Formula	Symmetry	Case	experiment	Functional	Remark	Result
LiAlS2O8	C2/m	-	-	GGA-PBEsol	-	orientationally averaged effective hole mass (harmonic average) 1.982 m_0; G_Hill 32.71 GPa; modulus of elasticity (Hill average) 77.21 GPa; isotropic Poisson ratio (VRH) 0.180; isotropic aggregate VP 5.451 km/s
Ir2ZnSi	P4/mmm	-	-	r2SCAN-L	-	theoretical band gap 0.00 eV
RbSiH2	C2	-	-	BEEF-vdW	-	orientationally averaged effective hole mass (harmonic average) 2.133 m_0
SrCu2Cd	R-3m, no. 166	-	-	GGA-PBEsol	-	intrinsic resistivity at 300 K 9.9 μΩ cm
Sc3Pd2Ni	P4/mmm, no. 123	-	-	GGA-PBEsol	-	DOS near EF (about ±0.2 eV) 0.638 states/eV per atom; Drude plasma energy ħω_p averaged over directions 6.133 eV; unscreened plasma energy in the basal plane 6.186 eV; free-carrier plasma energy in the c direction 6.026 eV; orientationally averaged ρλ figure of merit 8.171 10⁻¹⁶ Ω m²; in-plane ρλ product 7.905 10⁻¹⁶ Ω m²
Tm2In	P63/mmc	at 3 GPa	-	HISS	-	theoretical band gap 0.00 eV
VNi5	C2/m	+1.5% uniaxial strain along [001], other dimensions held	-	MEAM (force field)	-	lowest zone-center optical phonon frequency (negative if imaginary) 156.9 cm^-1
LuMgTi4Co6	I4/mmm, no. 139	-	-	r²SCAN	doubtful	density 7.330 g cm⁻³; average nearest-neighbour interatomic distance 2.559 Å; lattice constant a 4.263 Å; lattice parameter c 18.55 Å; average of the 14 shortest interatomic distances from the Mg site 2.903 Å
Hf2Zr2CN3	Pmm2, no. 25	-	-	GGA-PBEsol	-	lowest zone-center optical phonon frequency (negative if imaginary) 125.2 cm^-1; EPC constant λ 0.554; electron MFP at 300 K 7.177 nm
LaCu2Zn2	Fmmm	-	-	GGA-PBEsol	-	DOS near EF (about ±0.4 eV) 0.644 states/eV per atom
A15 Nb3Au	-	(111) in-plane biaxial strain of +1.5%	-	HISS	-	lowest zone-center optical phonon frequency (negative if imaginary) 73.14 cm^-1
elpasolite cesium silver bismuth bromide	-	pressure: 4 GPa	Cs2AgBiBr6 (Fm-3m): smallest direct gap = 2.5 eV (film, optical absorption)	HSE	-	theoretical lowest direct band-gap energy E_dir 3.247 eV
BeZnS2	R3m, no. 160	(0001) in-plane biaxial strain of +0.8%	-	r²SCAN	-	E_strain 1.145 meV atom⁻¹; half-trace of the in-plane stress tensor (compression negative) 1.446 GPa
YGaN2	P-4m2, no. 115	uniaxial strain ε = -0.5% along [100]	-	GGA-PBEsol	-	E_strain 0.199 meV atom⁻¹; uniaxial tensile stress (negative in compression) -0.724 GPa
Ba2InBiO6	Fm-3m, no. 225	-	-	GGA-PBEsol	-	enthalpy of formation -2.01 eV/atom
Na2HgGeSe4	I-42m, no. 121	-	-	GGA-PBEsol	without LO-TO splitting	highest-frequency Γ mode without LO–TO splitting 267 cm^-1